Simulation summary

## CuPd5As [P4/mmm], V_Pd⁰ center (11-fold site), 28-atom cell
r²SCAN results
mean outward shift of the defect site's first shell of neighbours: -0.048 Å
largest shift of a host atom: 0.155 Å

## AlGa3P2As2 [P-4m2], Sn_As center, 1 in 8
HSE results
calculated widest gap near the Fermi level: 0.875 eV
calculated gap between filled and empty levels: 0.000 eV

## GaAuCa2 [Amm2]
GGA-PBEsol results
volume: 25.0 Å³ per atom

## Ga4YMg2(1 0 0) surface [C2/c], 8.1 Å film
GAM results
density of states within about 0.2 eV of the Fermi level: 0.680 states/eV per atom

## MoZrN2 [R-3], Nb_Zr center (site 2 of 2), 1 in 12
GGA-PBEsol results
density of states within about 0.4 eV of the Fermi level: 0.320 states/eV per atom

## Al12MoNb2 [Cm]
r²SCAN results
energy of formation: -0.22 eV per atom

## Cu6La2P3 [P31m]
r²SCAN results
density of states within about 0.4 eV of the Fermi level: 0.403 states/eV per atom

## Pd2Ni2PtZr [Imm2]
HSE results
energy of formation: -0.48 eV per atom

## Cu3Ni5 [R-3m], Cu_Ni⁰ center (site 2 of 3), 32-atom cell
r²SCAN results
density of states within about 0.4 eV of the Fermi level: 0.928 states/eV per atom
spin polarisation near the Fermi level: -57.41 %
net spin moment of the cell: 9.127 μB
largest spin moment on one atom: 0.566 μB

## tetragonal TiSnO3, Al_Sn center, 25% Al
r2SCAN+rVV10 results
calculated widest gap near the Fermi level: 1.427 eV
calculated gap between filled and empty levels: 0.266 eV
expt.: undoped TiSnO3 (R-3): band gap 1.82 eV (powder, diffuse reflectance)

## anti-CdI2-type Ti2O, Gd_Ti center, 1 in 18
r²SCAN results
density of states within about 0.4 eV of the Fermi level: 0.406 states/eV per atom
spin polarisation near the Fermi level: -4.62 %
net spin moment of the cell: 6.983 μB
largest spin moment on one atom: 6.960 μB

## CrGe2(0 0 1) surface [Pnma], 16.3 Å film
DFT-LDA results
net moment: 0.23 μB per atom

## MnMg2Cl6, V_Cl⁰ center (next to 1 Mg and 2 Mn) in a sheet, 27-atom cell
GGA-PBEsol results
ionization potential: 4.65 eV

## AlZr2Si2(1 0 0) surface [Immm], 7.7 Å film
r2SCAN+SOC results
density of states within about 0.2 eV of the Fermi level: 0.496 states/eV per atom

## NiRuSr2Si2 [P-4m2]
r2SCAN+rVV10 results
volume: 23.6 Å³ per atom

## MgNa2H4Se2O10 [P-1], Pb_Na center, 1 in 4
r²SCAN results
lattice constant a: 5.663 Å
lattice constant b: 5.971 Å
lattice constant c: 7.328 Å
mean distance from the doped site to its 11 nearest neighbours: 2.766 Å
change in volume per atom: 4.304 %

## Ga4Zn7Ag [P-3m1], Ag_Zn⁰ center (site 2 of 4), 48-atom cell
r2SCAN+D3(BJ) results
density of states within about 0.4 eV of the Fermi level: 0.299 states/eV per atom

## TaCs2Cl6 [P-3m1]
r²SCAN results
bulk modulus: 15 GPa

## ordered Cd0.4Zn0.6Te [R3m], As_Te center (site 4 of 5), 1 in 20
SevenNet-l3i5 (machine-learned potential) results
substitution energy: 0.89 eV

## LaSO(1 1 0) surface [Cmce], 8.0 Å film
GGA-PBEsol results
electron affinity: 1.75 eV

## Ti2MoHf2S5Se5 [Cm]
r2SCAN+rVV10 results
net moment: 0.12 μB per atom

## In2Ga4Te3S3 [Cm]
MACE-MPA-0+D3(BJ) (machine-learned potential) results
energy of formation: -0.43 eV per atom

## ordered La3In0.75Ga0.25 [P4/mmm], Zr_La center (site 3 of 5), 1 in 24
GGA-PBEsol results
density of states within about 0.4 eV of the Fermi level: 1.171 states/eV per atom

## AlGa2CuSr [I-4m2], Au_Cu center, 1 in 5
GGA-PBEsol results
substitution energy: -0.81 eV